Computed values

crystal, space group, system, functional, remark, result, lab value
GaB₂P₂Sb, P3m1, -, vdW-DF3-opt2, -, calculated band gap 0.24 eV, -
Ga₂Sc, P6/mmm, -, PET-OMAD-S (machine-learned potential), without LO-TO splitting, top optical phonon 249 cm-1, -
HgSrBaAs₂, Cmc2₁, lattice fixed to that of BaSrHgP₂, PET-OMat-S (machine-learned potential), without LO-TO splitting, top optical phonon 175 cm-1, -
ZrTeS₄, P2/m, -, MVS, doubtful, mean electron mass 0.66 m_e, -
Ga6NP5, Pmm2, -, LDA, -, volume 18.1 Å³/atom, -
TlMgRbF₄, I4mm, "+2.4% biaxial strain in (001), no Poisson relaxation", HSE06, -, calculated smallest direct gap 5.537 eV, -
KHI2, I4/mcm, -, PBEsol+D3(BJ), -, calculated smallest direct gap 4.027 eV, -
ZnBa₃O, Pm3̄m, -, rMS-RPBEl, -, volume 33.5 Å³/atom, -
Pt₂HfSc₂, P3̄m1, -, r2SCAN, -, volume 20.5 Å³/atom, -
SeO₂, Aea2, -, HSE06+D3(BJ), -, volume 16.1 Å³/atom, "SeO2 (P42/mbc): volume = 14.58 Å³/atom (139 K, diffraction)"
LiCuGa2Se4, I-42m, -0.5% uniaxial strain along [100], HSE06, -, lattice constant c 11.74 Å; density 4.852 g/cm³; mean distance to the nearest neighbour 2.440 Å; shortest distance from Li to its first shell of neighbours 2.482 Å; longest distance from Li to its first shell of neighbours 2.482 Å; mean transverse strain 0.190 %, -
Ti4PAsBiSb, P2/m, -3% biaxial strain in the (001) plane, HISS+SOC, -, volume 18.1 Å³/atom, -
B2 RuTi, -, "[111] axis strained by -4.5%, remaining dimensions unchanged", LDA, -, lowest optical phonon at the zone centre (negative if imaginary) 248.6 cm⁻¹, -
CuAgLi, Imm2, -, SevenNet-l3i5 (machine-learned potential), -, shear modulus (Hill average) 21.13 GPa; Young's modulus (Hill average) 57.94 GPa; Poisson's ratio (Hill average) 0.371; longitudinal speed of sound in a polycrystal 3.913 km/s; transverse speed of sound in a polycrystal 1.774 km/s; elastic Debye temperature 243.1 K, -
Pb₃SnTe₄, Pm3̄m, -, PBEsol, -, energy of formation -0.35 eV/atom, -
AlNi₆As, P4/mmm, -, PBEsol, -, volume 10.9 Å³/atom, -
Ga3Al3TeSe2S3, P31m, -2% biaxial strain in the (0001) plane, PET-OMat-S+D3(BJ) (machine-learned potential), -, volume 23.0 Å³/atom, -
NiAgP, P4/nmm, -, optB86b-vdW, -, energy of formation -0.14 eV/atom, -
AlInB₂N₄, Pm, -, PET-OMAD-S (machine-learned potential), -, volume 9.0 Å³/atom, -
GaSc₂YN₄, Cmmm, "-2.4% biaxial strain in (001), no Poisson relaxation", WC, -, calculated band gap 0.30 eV, -
AlTiAu₂, P4/mmm, -, MS1, -, density of states within about 0.2 eV of the Fermi level 0.468 states/eV per atom; spin polarisation near the Fermi level 15.62 %; largest spin moment on one atom 0.809 μB, -
Mg2BiN3, Cmc21, -, HSE06, -, calculated band gap 1.63 eV, -
SnSr₄P, P4/mmm, -, HSE06, -, calculated band gap 0.00 eV, -
RuHfI₆, P3̄1m, -, HSE06+D3, -, lattice constant a 7.363 Å; lattice constant c 6.458 Å; density 5.700 g/cm³; mean distance to the nearest neighbour 2.727 Å; mean distance from I to its 2 nearest neighbours 2.764 Å, -